DFT results

crystal; space group; method; remark; result; expt.
Li₂ZnGe; F4̄3m; r2SCANh; -; lattice constant a 6.089 Å; a = 6.14 Å
lithium azide; C2/m; MS2; -; "elastic constant C33 145 GPa; elastic constant C44 1.6 GPa; elastic constant C66 19.7 GPa"; -
211 MAX phase chromium aluminium carbide; -; B3LYP; in its own antiferromagnetic order; net moment 0.0 μB/atom; -
half-Heusler HfPdSn; -; BLYP; -; theoretical least direct gap 1.22 eV; -
KV4O10; Cmcm; PBE+U; the same as without the splitting, since it is a metal in PBE+U; highest phonon at Γ with LO-TO splitting 1041 cm⁻¹; -
cerium tritelluride; Cmcm; GGA-PBEsol; -; volume 30 Å³/atom; CeTe3 (Ama2): volume 31.13 Å³/atom (diffraction)
EuIrGe₃; I4mm; vdW-DF2; -; spin moment of Eu 6.79 μB; -
Fe2P; P-62m; DFT-LDA; -; "isotropic shear modulus 119 GPa; isotropic Young's modulus 312 GPa; isotropic Poisson's ratio 0.313; elastic constant C11 418 GPa; elastic constant C12 236 GPa; elastic constant C13 187 GPa"; -